Calculated properties

crystal	symmetry	system	functional	remark	volume [A^3/atom]	measured
magnesium metasilicate	Pnma	-	rigid-ion Morse (force field)	-	9	volume 8.14 Å³/atom (298 K, diffraction)
Ni₆ZrSi₆	P6/mmm	-0.75% strain applied along the [0001] axis	DFT-PBEsol	-	12	-
monoclinic YLiO₂	P2₁/c	-	DFT-PBE	-	13	volume 12.87 Å³/atom (diffraction)
Au₂Ge₂Te₅	P-3m1	-	DFT-PBE	-	26	-
cubic Y2O3	Ia-3	-	PET-MAD-S 1.6 (machine-learned potential)	-	15	volume 14.91 Å³/atom (diffraction)
Fe5Co3	Im-3m	+0.8% biaxial strain in the (001) plane	EAM (force field)	-	11	-
NiRuHf₂	P4/mmm	-	PET-OMat-S (machine-learned potential)	-	17	-
Co₂IrSi₆	P-3m1	-	MACE-MPA-0 (machine-learned potential)	-	14	-
NbTiGe₂Si₂	F222	+1% strain applied along the [010] axis	PET-MAD-S 1.6 (machine-learned potential)	-	15	-
NiAs-type aluminum monophosphide	-	-0.5% (0001) biaxial strain	GFN1-xTB (tight binding)	-	17	-
WNb₂Zr₂C₅	R-3m	-	PET-OMat-S (machine-learned potential)	-	12	-
manganese disulphide	Pnma	-0.8% (001) biaxial strain	PET-OMat-S (machine-learned potential)	doubtful: it relaxed to a cell whose proportions differ from the given one's by over 8%	17	unstrained MnS2 (Pa-3): volume 18.76 Å³/atom (diffraction)
AlInO₃	R3m	-	DFT (LDA)	-	11	-
Si₂GeO₆	C222	+1% (010) biaxial strain	rigid-ion Morse (force field)	-	15	-
indium(II) selenide	R3m	+1.5% (0001) biaxial strain	PBE+D3	-	30	-
GaAl₃Cd₂S₈	C2	+3% (010) biaxial strain	PET-OMAD-S (machine-learned potential)	-	23	-
Zn3PBi	Pmm2	-	MACE-MPA-0 (machine-learned potential)	-	23	-
α-tungsten monoboride	-	-	SevenNet-0 (machine-learned potential)	-	11	volume 10.27 Å³/atom (diffraction)
Zn₃Ca₂O₅	Immm	at 16 GPa	DFT-PBE	-	11	-
C54-titanium disilicide	-	-1% strain applied along the [010] axis	PET-OMat-S (machine-learned potential)	-	14	unstrained TiSi2 (Fddd): volume 14.14 Å³/atom (diffraction)
chalcopyrite zinc silicon diarsenide	-	-1% (001) biaxial strain	PET-OMat-S (machine-learned potential)	-	22	-
B₆N₅As	R32	at 1.5 GPa	GFN1-xTB (tight binding)	-	9	-
B20 manganese silicide	-	+0.8% strain applied along the [111] axis	DFT (LDA)	-	11	unstrained MnSi (P213): volume 11.82 Å³/atom (diffraction)
wurtzite indium monoarsenide	-	-	revPBE	-	30	InAs (F-43m): volume 27.79 Å³/atom (diffraction)
Pb3SeTe2	P-3m1	-	PET-MAD-S 1.6 (machine-learned potential)	-	33	-
MoWS₄	P-6m2	+1.2% strain applied along the [11-20] axis	PET-OMAD-S+D3(BJ) (machine-learned potential)	-	17	-
IrWO5	Amm2	+1.6% biaxial strain in the (001) plane	DFT-r2SCAN	-	13	-
dicopper tin trisulfide	Cm	ordered Cm structure	DFT-PBEsol	-	20	Cu2SnS3 (Cc): volume 20.06 Å³/atom (293 K, diffraction)
Ge₂Bi₂Te₅	Cm	-	DFT (LDA)	-	31	-
Cd₂CaBaSi₂	Pmm2	-	DFT-PBEsol	-	26	-
In₃P₂As	Imm2	-	DFT-r2SCAN	-	27	-
Ba2SnGeF12	C2/m	-	BLYP	-	16	-